Crystal, Symmetry, Case, Method, Remark, Bulk modulus B [GPa], measured
TiNbN2, "Fd-3m, cubic", -, PBE, -, 293, -
CuInSn, "Cm, monoclinic", -, SevenNet-l3i5 (machine-learned potential), doubtful, 54, -
Mg3P2, P-3m1, -, PBE+D3, -, 66, -
Zr4C3N, "Pm-3m, cubic", same cell size and shape as Ti4C3N, MACE-MPA-0 (machine-learned potential), -, 585, -
InGaNAs, "Pmm2, orthorhombic", -, PET-OMat-S (machine-learned potential), -, 80, -
cooperite (PtS), -, -, r²SCAN, -, 144, -
ZrN, "P63/mmc, hexagonal", -, PET-OMAD-S (machine-learned potential), -, 224, "ZrN (cubic rocksalt, Fm-3m): bulk modulus 249 GPa"
HfTaS3Se, "P3m1, trigonal", -, PBE+D3(BJ), -, 44, -
CaZrC4, "P-1, triclinic", ordered P-1 structure with 50% unlike-atom pairs, PET-OMat-S (machine-learned potential), -, 102, -
L12 ScPd3, Pm-3m, on the lattice of LuPd3, PBEsol, -, 125, -
CuPt-ordered Al0.5Ga0.5As, "R3m, rhombohedral", -, MACE-MPA-0 (machine-learned potential), -, 74, -
ScBi2SbSe6, "R3m, rhombohedral", -, PET-OMAD-S+D3(BJ) (machine-learned potential), -, 46, -
ordered Au2Ge0.5Si0.5Sb2, "Amm2, orthorhombic", -, MACE-MPA-0 (machine-learned potential), -, 49, -
6H-SiC, P63mc, started as P63mc, PBE, -, 214, "bulk modulus 226 GPa (6H polytype, single crystal, 300 K, single-crystal XRD in diamond anvil cell)"
Mg3FeB8, Cmmm, -, PET-OMat-S (machine-learned potential), -, 162, -
cubic GaSb, -, -, PET-OMat-S+D3(BJ) (machine-learned potential), -, 49, bulk modulus 57.92 GPa